First-principles data

Compound & Symmetry & Case & Functional & Remark & Result & experiment \\
\hline
CoNiO$_4$ & - & free-standing 2D crystal, +2% uniaxial strain along the shortest lattice vector & DFT-PBE & - & work function Φ 7.66 eV & - \\
tetragonal Ba2 O6 Ru1 Sn1 & No. 123 & - & WC & - & N(E) within ~0.2 eV of E$_F$ 0.341 states/eV per atom; DOS spin polarization near E$_F$ -17.18 % & - \\
ferroelectric LiNbO$_3$ & R3c & uniaxial strain ∥ [0001]: +0.8% & DFT-PBEsol & without LO-TO splitting & ω$_{max}$(Γ) 875 1/cm & unstrained LiNbO3 (R-3): highest zone-centre phonon 738 cm⁻¹ (powder, Raman scattering) \\
ordered Mg$_{0.25}$Cd$_{0.25}$Zn$_{0.5}$Te & Cm & (001) plane strained biaxially by +0.75% & PET-OMat-S (machine-learned potential) & - & elastic strain energy 0.665 meV per atom; average in-plane normal stress (+ tensile, − compressive) 0.425 GPa & - \\
MnFeCo$_2$ & P4mm & +1% strain along the [100] axis, no transverse cell relaxation & WC & doubtful & magnetic moment per atom 0.76 μ_B/atom & - \\
ordered In$_{0.25}$Ga$_{0.75}$N & P3m1 & - & DFT-PBEsol & - & mean atomic volume 12.4 Å³/atom & - \\
ZrSiO$_4$ & I4$_1$/amd & (100) plane strained biaxially by +0.5% & DFT-r2SCAN & - & mean atomic volume 11.0 Å³/atom & unstrained ZrSiO4 (I41/amd): volume 10.90 Å³/atom (diffraction) \\
Sn$_3$Se$_2$Te & P-3m1 & - & rSCAN & - & bulk elastic modulus 50 GPa & - \\
InS & - & free-standing 2D crystal, lattice parameters set to InSe values & DFT (LDA) & - & computed VBM–CBM gap 1.24 eV & - \\
ordered Sn$_{0.5}$Si$_{0.25}$Ge$_{0.25}$O$_2$ & Pmmm & (001) plane strained biaxially by +1% & rigid-ion Morse (force field) & - & elastic strain energy 3.655 meV per atom; average in-plane normal stress (+ tensile, − compressive) 5.513 GPa & - \\
InVC$_2$ & R3m & (11-20) plane strained biaxially by +3% & DFT-PBEsol & - & computed VBM–CBM gap 0.49 eV & - \\
IrCu$_2$NiAl$_4$ & Pmm2 & - & DFT-PBEsol & - & N(E) within ~0.2 eV of E$_F$ 0.311 states/eV per atom & - \\